DFT results

We ran DFT-r2SCAN on LaY23UMo3O48 (P1, No. 1) and found that its formation energy per atom is -3.6 eV per atom.

We ran DFT-PBEsol on Cu8TiTe4I4 (F-43m, No. 216) and found that its net spin moment is 0.0 Bohr magnetons per atom.

Experiment gives CaF2 (Fm-3m) a band gap of 12.0 eV. When CaF2 (P4_2/mnm, No. 136) is calculated with DFT-HSE06, the calculated bandgap is 8.9 eV.

Measurements on AgCN (R3m) find a formation enthalpy of 146 kJ/mol, or 0.5044 eV/atom (298 K). We ran r2SCAN+rVV10 on AgCN (R3m, No. 160) and found that its formation energy per atom is 0.5 eV per atom.

When Pt4Sn4Te3S (R3, No. 146) is calculated with DFT-HSE06, the calculated bandgap is 0.3 eV.

When Ba3Ge4Se (Pnma) (temperature: 300, phases: crystal) is calculated with DFT-r2SCAN, the AIMD crystal volume at room temperature is 32.78 Å³ per atom.

We ran DFT-r2SCAN on Rb3TlCu2Nb2O2Te6 (P-1, No. 2) and found that its cell volume per atom is 34 Å³ per atom.

When Sr3MgGeTe2 (P4/nmm, No. 129) is calculated with r2SCAN+rVV10, the net spin moment is 0.0 Bohr magnetons per atom.